Crystal	Space group	Functional	Remark	Theoretical band gap [eV]	lab value
MoO2F2	#147	DFT (r2SCAN)	-	3.35	-
monazite-type CaSO4	-	hybrid DFT (HSE06)	-	8.32	-
half-Heusler YNiBi	-	hybrid DFT (HSE06)	-	0.31	-
DyMg	#221	DFT (r2SCAN)	4f levels left out	0.00	-
AlSi2ON3	#176	DFT (r2SCAN)	-	3.86	band gap 6.2 eV (beta-sialon, ceramic)
BaSrSiO3(CN2)	#161	PBE0	-	5.50	-
MgZrO3	R3c	hybrid DFT (HSE06)	-	6.46	-
AsP4	#36	HSEsol	-	1.98	-
Sc2SeS2	#71	evGW0	-	2.78	-
Ti2NbGaH	#123	DFT (r2SCAN)	-	0.00	-
LiSiAsO5	#2	hybrid DFT (HSE06)	-	5.84	-
LiMgAuAl2O5	#11	r2SCAN+rVV10	-	1.72	-
Cu3SeS2	I-4m2	DFT (r2SCAN)	-	0.00	-
Sr3Nb3Mo4S14F3	#1	DFT (r2SCAN)	-	1.34	-
Ac2Be2O5	#15	DFT (r2SCAN)	-	4.91	-
Sc2PtAuSnSb	#25	hybrid DFT (HSE06)	-	0.49	-
NiPS	Pbcn	HSE06+D3	-	1.77	-
Ba3SrZr4O12	#63	hybrid DFT (HSE06)	-	4.84	-
Li2UP2	#164	hybrid DFT (HSE06)	-	0.59	-
Zn3Si4H4Br6	#164	hybrid DFT (HSE06)	-	2.11	-
TaVO4	#77	r2SCAN+U	-	1.32	-
SrBiFeTiO6	R3	r2SCAN+U	-	2.71	-
Cu2AgSnP7	P21/m	DFT (r2SCAN)	-	0.68	-
ZnBe2S3	#36	hybrid DFT (HSE06)	-	4.71	-
SrCN2	#58	an optimally tuned hybrid with spin-orbit coupling	-	6.18	-
SmPN2	#59	DFT (r2SCAN)	4f levels left out	1.03	-
AgMgHgAlO4	#10	hybrid DFT (HSE06)	-	2.36	-
ilmenite-type ZnGeO3	R-3	DD-r2SCANH with spin-orbit coupling	-	5.61	-
BaPbSn2O6	#146	DD-r2SCANH with spin-orbit coupling	-	3.51	-
KLi3Lu4Si4O16	#1	r2SCANh	-	5.92	-
SnP2O6	R-3	DD-RSH-CAM with spin-orbit coupling	-	7.50	-
BaCdPF	#129	hybrid DFT (HSE06)	-	1.87	-